DFT results

compound  space group  case  theory  remark  result  lab value
FeAg₂LuO₄  No. 12  -  DFT-PBE  -  a-axis lattice constant 12.65 Å; lattice parameter b 3.269 Å; lattice constant c 5.569 Å; crystal density 7.440 g/cm^3; ⟨dNN⟩ 2.081 Å; conventional unit-cell parameter β 98.28 °  -
ordered Al₀.₅Ga₁.₅O₃  No. 8  -  DFT-PBE  -  electron effective mass m* 0.27 m₀  -
ordered WS₁.₇₅Te₀.₂₅  No. 8  uniaxial strain ∥ [100]: +0.8%  GFN1-xTB (tight binding)  -  electron effective mass m* 0.85 m₀  -
LaMn4Al8  I4/mmm  -0.75% biaxial strain in the (001) plane  DFT-PBEsol  -  a-axis lattice constant 8.773 Å; lattice constant c 5.149 Å; crystal density 4.814 g/cm^3; ⟨dNN⟩ 2.620 Å; shortest La–neighbor distance in the first coordination shell 2.993 Å; longest La bond length in the first coordination shell 3.358 Å  unstrained LaMn4Al8 (ThMn12 type, I4/mmm): a = 9.02, c = 5.16 Å
AlMoTi  No. 216  -  MACE-MPA-0 (machine-learned potential)  -  E_f 0.56 eV atom⁻¹  -
GeSc₂S₂Te₂  No. 119  -  SevenNet-0 (machine-learned potential)  without LO-TO splitting  highest phonon wavenumber at q = 0 (without LO–TO splitting) 239 cm-1  -
LiAg3Cl4  C2/m  +3% biaxial strain in the (001) plane, other dimensions held  PBE+D3(BJ)  doubtful: the differences between the cells may be largely numerical noise or rounding  electron effective mass m* 0.32 m₀  -
ordered InP₀.₅As₀.₅  No. 25  -  GFN1-xTB (tight binding)  -  total-energy difference E − E(ordered I-42d) 0.582 meV per atom  -
NbZrHf₂O₈  No. 25  +1.2% (010) biaxial strain  DFT-PBE  -  volume per atom 11.3 Å^3/atom  -
Ni₂RuTiSi₈  No. 10  -  PET-OMat-S (machine-learned potential)  -  volume per atom 14.6 Å^3/atom  -
TaAlN₂O  No. 12  +0.8% (001) biaxial strain  SevenNet-l3i5 (machine-learned potential)  -  elastic strain energy 1.920 meV per atom; mean in-plane stress σ∥ (positive = tensile) 3.155 GPa  -
Lu₂YLaO₆  No. 164  -  DFT-PBE  -  computed band gap 3.17 eV  -
Hg₂PF  No. 160  -  PBE+D3(BJ)  -  volume per atom 23.9 Å^3/atom  -
GeBi₂STe₃  -  two-dimensional crystal, +1.5% in-plane uniaxial strain perpendicular to the shortest lattice vector  LAK  doubtful  electron affinity 4.75 eV  -
Al₆WZr  No. 12  -  DFT-PBEsol  -  volume per atom 15.9 Å^3/atom  -
wurtzite manganese monotelluride  -  pressure: 3 GPa  DFT-PBE  -  volume per atom 30.5 Å^3/atom  MnTe (P63/mmc) at ambient pressure: volume 24.89 Å³/atom (diffraction)